According to PET-MAD-S 1.6 (machine-learned potential), NbMoTiVSi4 (Pmm2) (+2.4% biaxial strain in the (010) plane) has a cell volume per atom of 14.8 Å³/atom.

At the MACE-MPA-0 (machine-learned potential) level, MnFe2Ni3 (P4/mmm) (+1% (001) biaxial strain) shows a cell volume per atom of 11.6 Å³/atom.

At the DFT-LDA level, Sr2CaTi3O9 (Cmmm) (under uniaxial strain of -2% in the [010] direction) shows a cell volume per atom of 11.3 Å³/atom.

At the PET-OMat-S (machine-learned potential) level, TiCo (Pm-3m) (+0.75% biaxial strain in the (001) plane) shows a cell volume per atom of 13.4 Å³/atom.

According to SevenNet-0 (machine-learned potential), zincblende zinc telluride (+1.2% (001) biaxial strain) has a cell volume per atom of 29.8 Å³/atom. When unstrained ZnTe (F-43m) is measured, the volume is 28.22 Å³/atom (diffraction).

According to DFT (PBEsol), γ-TiCu (P4/nmm) has a cell volume per atom of 13.8 Å³/atom. In the lab, it shows a volume of 14.22 Å³/atom (diffraction).

According to r2SCAN meta-GGA, InGa3As4 (P3m1) has a cell volume per atom of 24.2 Å³/atom.

At the r2SCAN meta-GGA level, Heusler VMn2Al (Fm-3m) (remark: doubtful) shows a cell volume per atom of 13.9 Å³/atom.

According to PET-MAD-S 1.6 (machine-learned potential), Cd2SeTe (R3m) has a cell volume per atom of 32.0 Å³/atom.

According to PBE+D3(BJ), W3MoS8 (P-6m2) (-0.5% uniaxial strain along [1-100]) has a cell volume per atom of 17.3 Å³/atom.

According to DFT-LDA, alpha-germanium selenide (-1% (100) biaxial strain) has a cell volume per atom of 21.4 Å³/atom. In the lab, unstrained GeSe (Pnma) shows a volume of 22.57 Å³/atom (diffraction).

According to DFT (PBEsol), TiNbO4 (I-4m2) (under uniaxial strain of -1.6% in the [110] direction) has a cell volume per atom of 12.1 Å³/atom.

At the PET-OMat-S+D3(BJ) (machine-learned potential) level, ScAlGa2N4 (Pm) shows a cell volume per atom of 11.9 Å³/atom.

At the PET-MAD-S 1.6+D3(BJ) (machine-learned potential) level, Cd2ZnS2Se (Imm2) (under uniaxial strain of -2.4% in the [010] direction) shows a cell volume per atom of 23.8 Å³/atom.

At the Stillinger-Weber (force field) level, cinnabar-phase cadmium telluride shows a cell volume per atom of 32.5 Å³/atom. Experimentally, CdTe (F-43m) has a volume of 34.01 Å³/atom (diffraction).

At the PBE+D3(BJ) level, InGaS2 (P-6m2) (+1.5% (0001) biaxial strain) shows a cell volume per atom of 24.3 Å³/atom.